Calculated properties

HLE17 predicts that cubic perovskite SrFeO3 [Pm-3m] (+1% biaxial strain in the (001) plane) has a net magnetic moment μ of 0.8 μB per atom. Measurements on unstrained SrFeO3 (Pm-3m) find a saturation moment per atom of 0.7 μB (in a saturating field, 4 K, pulsed-field magnetization along [111]).
r²SCAN predicts that Cr2TiW2N5 [P-6m2] (P-6m2 ordered phase, 0% dissimilar pairs) has a calculated band gap of 0.0 eV.
vdW-DF-cx predicts that Hf4Co [Ibam] (remark: doubtful: it includes the strain energy of another functional's geometry) has a formation energy of -0.1 eV/atom.
r2SCAN+rVV10 predicts that Mo3S4Se2 [Cm] has a harmonic mean of the directional hole effective masses of 0.832 m_0.
GGA-PBEsol gives Ca2ScCu4Ge3 [P-4m2] a DOS near EF (about ±0.2 eV) of 0.414 states/eV per atom.
rVV10 predicts that CS2 [P42/mnm] (remark: doubtful) has a me* of 1.04 m_0.
GGA-PBEsol predicts that NbFeAs [P-62m] (remark: not the ground state) has a B0 of 230 GPa.
r²SCAN predicts that CrCu4 [P-1] (remark: not the ground state) has a net magnetic moment μ of 0.0 μB per atom.
HSE06 predicts that B4 MgSe (uniaxial [11-20] strain of -1.5%) has a calculated minimum direct band gap of 3.676 eV, a harmonic mean of the directional hole effective masses of 0.582 m_0, a total energy per atom referenced to zero strain of 0.886 meV atom⁻¹ and a longitudinal stress in uniaxial tension (+) or compression (−) of -0.747 GPa. As measured, unstrained MgSe (zincblende, F-43m) has a band gap of 4.0 eV.
vdW-DF2 gives Ta2MoWPt2Al10 [Fmm2] (at a pressure of 5 GPa) a DOS near EF (about ±0.4 eV) of 0.441 states/eV per atom.
GGA-PBEsol predicts that WAs [I41md] (lattice fixed to that of TaAs) has a lowest optical-branch frequency at the BZ center (negative for an imaginary mode) of 90.29 cm⁻¹.
HSE06 gives CdInGaGeN4 [I-4] (uniaxially strained by -3% along [100], zero transverse strain) a calculated minimum direct band gap of 1.973 eV, a harmonic mean of the directional hole effective masses of 0.418 m_0, a total energy per atom referenced to zero strain of 9.355 meV atom⁻¹ and a longitudinal stress in uniaxial tension (+) or compression (−) of -7.444 GPa.